Calculated properties

## NiAu in P4/nmm, No. 129
DFT-r2SCAN results
average DOS within approximately ±0.2 eV of the Fermi level: 0.704 states/eV per atom
mean magnitude of the group velocity on the Fermi surface: 3.431 10⁵ m/s
spin polarization around the Fermi energy: -62.94 %
maximum spin magnetic moment on a single atom: 0.764 Bohr magnetons

## MgC2 in P42/mnm, No. 136, +1% equibiaxial strain in (001)
M06-2X results
computed bandgap energy: 6.56 eV

## GeSb4STe6 in P-3m1
rVV10 results
computed bandgap energy: 0.16 eV

## ordered Hg0.25Zn0.75S0.5Se0.5 in Cmm2, No. 35
r2SCAN-L results
hole eff. mass (directional harmonic avg.): 0.278 m₀

## GaBr in Cmcm, No. 63
PET-MAD-S 1.6+D3(BJ) (machine-learned potential) results
remark: doubtful: it relaxed to a cell whose proportions differ from the given one's by over 8%
volume per atom: 29.0 Å³/atom

## In4PAs2Sb in P-4m2
DFT-r2SCAN results
remark: without LO-TO splitting
highest-frequency Γ mode without LO–TO splitting: 294 cm⁻¹

## MgHgTe2 in Pmn21, at 1 GPa
DFT-r2SCAN results
remark: without LO-TO splitting
highest-frequency Γ mode without LO–TO splitting: 272 cm⁻¹

## BaAgO2 in P4/mmm, No. 123
DFT-r2SCAN results
formation energy per atom: -1.62 eV/atom

## MgCa2F6 in P-31m
DD-RSH-CAM results
computed direct band gap: 13.45 eV

## NiRhF6 in R-3, No. 148, -2.4% equibiaxial strain in (0001)
DFT-r2SCAN results
volume per atom: 11.4 Å³/atom

## GaBP2 in R3m, No. 160, under uniaxial strain of +1.5% in the [1-100] direction
OFR2 results
computed direct band gap: 1.180 eV

## Ga4P2BiSb in P-4m2, No. 115
PET-OMAD-S (machine-learned potential) results
stiffness matrix element C44: 37.60 GPa
VRH Poisson's ratio: 0.281
longitudinal wave velocity of the polycrystalline aggregate: 4.148 km s⁻¹
v_t (polycrystal): 2.289 km s⁻¹
Debye temperature Θ_D from the average sound velocity: 261.0 K

## Y2LuAlO6 in R-3, No. 148
PET-OMat-S (machine-learned potential) results
wavenumber of the lowest-lying optical phonon at the Brillouin zone centre (negative if imaginary): 127.9 cm⁻¹
orientation-averaged phonon thermal conductivity at room temperature: 5.873 W/mK
basal-plane (⊥ c) lattice thermal conductivity at room temperature: 5.941 W/mK
κ_L,c(300 K): 5.738 W/mK
orientation-averaged phonon thermal conductivity at room temperature for isotopically pure material: 5.874 W/mK

## AuGe2SiP4 in Fmm2, No. 42
MS2 results
remark: doubtful: it includes the strain energy of another functional's geometry
formation energy per atom: 0.04 eV/atom

## Sc2AgGa in P4/mmm
DFT-r2SCAN results
average DOS within approximately ±0.2 eV of the Fermi level: 0.765 states/eV per atom
direction-averaged Drude plasma frequency: 4.356 eV
unscreened plasma energy in the basal plane: 4.316 eV
ω_p ∥ c: 4.434 eV
bulk resistivity × MFP, directional mean: 12.42 10⁻¹⁶ Ω m²
basal-plane resistivity scaling figure of merit (ρ_0λ): 12.41 10⁻¹⁶ Ω m²

## LaRhSn3 in I4mm
DFT-r2SCAN results
remark: without LO-TO splitting
highest-frequency Γ mode without LO–TO splitting: 227 cm⁻¹

## CaSbS2Br in C2/m, No. 12
rev-vdW-DF2 results
wavenumber of the lowest-lying optical phonon at the Brillouin zone centre (negative if imaginary): 34.31 cm⁻¹
orientation-averaged phonon thermal conductivity at room temperature: 1.555 W/mK
orientation-averaged phonon thermal conductivity at room temperature for isotopically pure material: 1.561 W/mK

## clausthalite (PbSe), at 6 GPa
r2SCANh+SOC results
remark: doubtful: the gap is so narrow that the bands may be crossed or inverted
computed bandgap energy: 0.14 eV
measured: PbSe (Fm-3m) at ambient pressure: band gap 0.28 eV (direct)

## ScGe2 in Cmcm, No. 63, +2% equibiaxial strain in (001), other strain components zero
DFT-r2SCAN results
average nearest-neighbor distance: 2.704 Å
smallest first-neighbour distance of scandium: 2.835 Å
longest Sc–neighbour distance in the first coordination sphere: 3.131 Å

## CuCNS in P63mc, No. 186, +1% equibiaxial strain in (10-10), other strain components zero
DFT-PBEsol results
wavenumber of the lowest-lying optical phonon at the Brillouin zone centre (negative if imaginary): 35.16 cm⁻¹
mean electronic dielectric constant ε_∞: 4.970
n_avg (long-wavelength limit, mean over directions): 2.229

## MgAgCu2 in I4/mmm, No. 139
DFT-HSE06 results
remark: without LO-TO splitting
highest-frequency Γ mode without LO–TO splitting: 260 cm⁻¹

## Cd2HgZnS4 in R3m, +2% uniaxial strain along [1-100]
vdW-DF-C09 results
computed direct band gap: 0.605 eV

## TiNbFe in Imma
DFT-HSE06 results
average DOS within approximately ±0.2 eV of the Fermi level: 0.616 states/eV per atom
Voigt–Reuss–Hill shear modulus: 75.47 GPa
Hill Young's modulus E_H: 199.3 GPa
VRH Poisson's ratio: 0.321
longitudinal wave velocity of the polycrystalline aggregate: 6.299 km s⁻¹
v_t (polycrystal): 3.237 km s⁻¹

## ordered MgBiS2I0.5Br0.5 in Cm, No. 8
PET-MAD-S 1.6 (machine-learned potential) results
bulk elastic modulus: 36 GPa

## CoAl4As4Se in R3m, No. 160
DFT-r2SCAN results
computed bandgap energy: 0.60 eV

## B4PAs2Sb in R3m, +1% biaxial strain in the (11-20) plane
DFT-PBEsol results
volume per atom: 14.3 Å³/atom

## BeZn2CdSeTe3 in Pm
DFT-HSE06 results
volume per atom: 27.2 Å³/atom

## Cu5AuAs2 in I4/mmm
DFT-HSE06 results
computed bandgap energy: 1.55 eV

## Sr2GeO4 in P21/m, No. 11
r2SCAN+D3(BJ)-ATM results
remark: without LO-TO splitting
highest-frequency Γ mode without LO–TO splitting: 752 cm⁻¹

## Ba2CdO3 in Immm, No. 71
DFT-PBEsol results
wavenumber of the lowest-lying optical phonon at the Brillouin zone centre (negative if imaginary): -135.2 cm⁻¹

## SnPtS2Se2 in Imm2, No. 44
DFT-PBEsol results
electron effective mass m*: 0.38 m₀

## KICl2 in R-3m, No. 166
DFT-PBEsol results
volume per atom: 31.5 Å³/atom
measured: KICl2 (P21/c): volume 33.47 Å³/atom (diffraction)